Within revPBE0, MgAgP (P4/nmm) is found to have a computed band-gap energy of 0.87 eV.

OsYNaH6 (F-43m) was studied in r2SCAN, where its ε_s equals 11.3.

Within PBEsol+DMFT, BaPbMo2O6 (Fm-3m) is found to have a highest long-lived on-site d-electron moment in the paramagnetic (PM) phase of 0.555 μB, a largest instantaneous d-shell magnetic moment of 1.792 μB and a quasiparticle mass enhancement of 1.563.

MgSr5O6 (C2/m) was studied in HSE06, where its computed band-gap energy equals 4.91 eV.

Si4GeSn3 (R3m) (+1% biaxial strain in the (0001) plane) was studied in r2SCAN+SOC, where its density of states N(E) averaged over approximately E_F ± 0.2 eV equals 0.142 states/eV per atom.

Within HSEsol, GaPt5 (P-1) is found to have an atomic volume of 14.6 Å^3/atom.

BiPTe (C2/m) (pressurized to 1 GPa) was studied in HSE12, where its computed band-gap energy equals 0.00 eV.

TlHI2 (I4/mcm) was studied in r2SCAN, where its average high-frequency dielectric constant equals 5.042 and its orientationally averaged refractive index in the long-wavelength limit equals 2.245.

Within HSE06, MoGeSi (Fdd2) is found to have a density of states N(E) averaged over approximately E_F ± 0.2 eV of 0.066 states/eV per atom.

Within PET-OMAD-S (machine-learned potential), Hf2O (P-3m1) is found to have an incompressibility of 166 GPa.

Within r2SCAN+D3(BJ), HgWO4 (C2/c) is found to have an enthalpy of formation of -1.71 eV per atom. In the lab, HgWO4 (C2/c) shows a formation enthalpy of -937 kJ/mol (298 K).

Ga2AlLi3O6 (C2/m) was studied in MACE-MPA-0 (machine-learned potential), where its atomic volume equals 8.8 Å^3/atom.

Within PBEsol, HfGa2MgO6 (R3) is found to have a CBM effective mass of 0.36 m_e.

V2ScN (Cmmm) was studied in PET-MAD-S 1.6 (machine-learned potential), where its lowest q = 0 optical phonon frequency ν_opt (minus sign if imaginary) equals 169.5 cm-1.

Within PBEsol, Be2Cd3S4Te (R3m) is found to have a computed band-gap energy of 1.06 eV.

MnWO4 (P-1) (on the lattice of CuWO4) was studied in PBEsol (remark: doubtful: two programs disagree under PBEsol), where its maximum local spin moment equals 3.977 μB. As measured, MnWO4 (P2/c) has an ordered moment of 4.6 μB (for Mn, at a low temperature, by neutron powder diffraction, on a polycrystal).